[HSE06 hybrid DFT] MnPdSeS3 [No. 8], -0.8% uniaxial deformation along [010]: net magnetic moment μ = 0.5 μB/atom
[DFT (PBEsol)] Ca-Sn compound CaSn3 [No. 221]: E_form = -0.5 eV/atom [measured: formation enthalpy = -180 kJ/mol (give or take 0.044, at 298 K)]
[r2SCAN meta-GGA] Rh2Ir3Pt3 [C222]: mean density of states in a window of roughly ±0.2 eV centred on EF = 1.207 states/eV per atom
[r2SCAN meta-GGA] Sc3Ti3FeBiSb [No. 189]: D_calc = 5.970 g/cm^3, average distance from each atom to its closest neighbor = 2.741 Å, lattice parameter a = 7.350 Å, cell parameter along the c axis = 7.908 Å
[PBEsol+DMFT] Pt-Ni compound Pt3Ni [No. 123]: largest paramagnetic-state d-shell local moment at long times = 0.338 μB, largest instantaneous d-shell magnetic moment = 1.063 μB, quasi-particle mass in units of the bare band mass = 1.305
[HSE06 hybrid DFT] Ni2Cu7Sn3 [Imm2]: cell volume per atom = 14 Å³ per atom
[HSE06 hybrid DFT] Mn6Te5S [No. 146]: lattice parameter a = 7.067 Å, cell parameter along the c axis = 19.79 Å, D_calc = 5.818 g/cm^3, average distance from each atom to its closest neighbor = 2.771 Å, shortest Te–X distance (X in the first shell) = 2.837 Å, maximum distance from Te to its first-shell neighbors = 3.042 Å
[PET-OMat-S (machine-learned potential)] W-Cu compound WCu3 [No. 225], -2.4% isotropic strain within the (001) plane: energy relative to the unstrained structure = 2.800 meV per atom, average in-plane stress (σxx + σyy)/2 (tensile > 0) = -1.170 GPa
[SevenNet-l3i5 (machine-learned potential)] Ca-Co compound CaCo5 [No. 191] (remark: without LO-TO splitting): highest Γ-point phonon frequency = 273 cm^-1
[r2SCAN meta-GGA] AgPO3 [R-3], on the lattice of AgVO3: calculated VBM–CBM gap = 0.7 eV
[HISS] La-Pt-Ni-Pd compound La2Pt8NiPd [No. 191] (remark: doubtful: it includes the strain energy of another functional's geometry): energy per atom referenced to the P-6m2 atomic arrangement = -19.34 meV per atom
[HSE06 hybrid DFT] Y-Ag-Zn-Ga compound Y2AgZn4Ga3 [No. 115]: lowest optical-branch frequency at the BZ center (negative for an imaginary mode) = 62.53 cm^-1
[SCAN] Cr-Pt-In compound CrPt2In [No. 123]: net magnetic moment μ = 0.0 μB/atom
[HSE12s] Fe-Pt compound FePt3 [No. 139]: net magnetic moment μ = 1.3 μB/atom [measured: FePt3 (disordered, Fm-3m): saturation moment per atom = 1 μB (disordered by plastic deformation, 24.9 at.% Fe)]
[PET-OMat-S (machine-learned potential)] thulium lead boride Tm3PbB [No. 221]: cell volume per atom = 24 Å³ per atom
[r2SCAN meta-GGA] KVCl6 [F-43m] (remark: doubtful): effective mass of electrons = 1.90 mₑ
[PET-OMat-S (machine-learned potential)] MoNi7 [P-6m2], +1% biaxial strain in the (0001) plane, other dimensions held: energy relative to the unstrained structure = 3.399 meV per atom, average in-plane stress (σxx + σyy)/2 (tensile > 0) = 4.729 GPa
[DFT-LDA] bismuth hydride BiH3 [No. 40] (remark: doubtful: it relaxed to a cell whose proportions differ from the given one's by over 8%): cell volume per atom = 16 Å³ per atom
[DFT-LDA] SiGe [No. 119]: calculated VBM–CBM gap = 0.0 eV [measured: Si0.5Ge0.5 (alloy, amorphous): optical gap = 1.45 eV (film, hydrogenated a-Si,Ge:H, about 50 at.% Ge, glow discharge, Tauc plot)]
[PET-OMat-S (machine-learned potential)] Mn-Ga-Al compound MnGaAl3 [No. 74]: E_form = -0.2 eV/atom
[PET-MAD-S 1.6+D3(BJ) (machine-learned potential)] AuIn2AsS2 [No. 119] (remark: without LO-TO splitting): highest Γ-point phonon frequency = 294 cm^-1
[PET-OMat-S (machine-learned potential)] zirconium cobalt antimonide Zr2CoSb [No. 11]: cell volume per atom = 20 Å³ per atom
[r2SCAN meta-GGA] strontium vanadium oxide Sr3V2O8 [No. 5], +1.6% (001) biaxial strain, out-of-plane dimension fixed (remark: doubtful): hole eff. mass (directional harmonic avg.) = 3.444 mₑ
[rev-vdW-DF2] Nb2SSe3 [No. 156]: mean density of states in a window of roughly ±0.2 eV centred on EF = 0.963 states/eV per atom, G_VRH = 19.30 GPa, E_Hill = 50.91 GPa, C11 = 148.9 GPa, C12 = 51.57 GPa, C13 = 11.61 GPa